blue gold (AuIn2) by revPBE → incompressibility 48 GPa
palladium cobaltate delafossite by AM05, Reuss's bound, as under hydrostatic pressure → incompressibility 221 GPa; vs lab value: bulk modulus 224 GPa (3-layer polytype, powder, high-pressure XRD to 10 GPa)
stibnite Sb2S3 in Pnma by HSEsol, Reuss's bound, as under hydrostatic pressure → incompressibility 21 GPa; vs lab value: bulk modulus 27.2 GPa (300 K, synchrotron powder XRD)
rhombohedral perovskite praseodymium aluminate by PBE+D3 → incompressibility 192 GPa
eitelite Na2Mg(CO3)2 by PET-MAD, Reuss's bound at 300 K, on a structure that the potential relaxed and DFT didn't → incompressibility 61 GPa; vs lab value: bulk modulus 68.6 GPa (single crystal, synchrotron single-crystal XRD in a diamond-anvil cell)
α-magnesium orthosilicate by PBE0 → incompressibility 130 GPa; vs lab value: bulk modulus 128.2 GPa (forsterite, adiabatic)
chalcopyrite copper gallium telluride by PBE0 → incompressibility 53 GPa; vs lab value: bulk modulus 51.5 GPa (from speeds of sound)
chromium gallium carbide (Cr2GaC) in P6_3/mmc, no. 194 by HSE06 hybrid DFT → incompressibility 128 GPa; vs lab value: bulk modulus 188 GPa (powder, synchrotron XRD in a diamond anvil cell to 50 GPa)
rubidium titanyl phosphate (RbTiO(PO4)) in Pna2_1, no. 33 by r2SCAN+D3 → incompressibility 92 GPa
alpha-Sr3(PO4)2 in R-3m by vdW-DF3-opt2 → incompressibility 97 GPa; vs lab value: bulk modulus 89.5 GPa (powder, room-temperature synchrotron XRD in multianvil press to 20 GPa)
matlockite-type barium fluorochloride by LAK → incompressibility 50 GPa; vs lab value: bulk modulus 44 GPa (single crystal, 298 K, ultrasonic pulse echo and Brillouin scattering)
B2 cesium bromide by revPBE+D3 → incompressibility 12 GPa; vs lab value: bulk modulus 15.6 GPa (cubic, single crystal, 298 K, from single-crystal elastic constants)